Simulation summary

Compound & Space group & Case & Theory & Result & experimental value \\
\hline
InNaF4 & R-3m, #166 & - & HSE06@PBE & calculated band gap Eg 6.05 eV & - \\
ilmenite-type SnMgO3 & R-3, #148 & (0001) face, 19.0 Å film & DFT-PBE & γ_surf 0.83 J/m2 & - \\
ordered Zr0.5Ti0.5O2 & Pmn21, #31 & (100) face, 7.8 Å film & DFT-PBEsol & calculated direct band gap 3.863 eV & bulk Zr0.5Ti0.5O2 (alloy, Pbcn): band gap = 3.65 eV (diffuse reflectance at room temperature) \\
HfTiO4 & C2/m & (001) surface, 12.9 Å film & DFT-HSE06 & calculated direct band gap 4.958 eV & - \\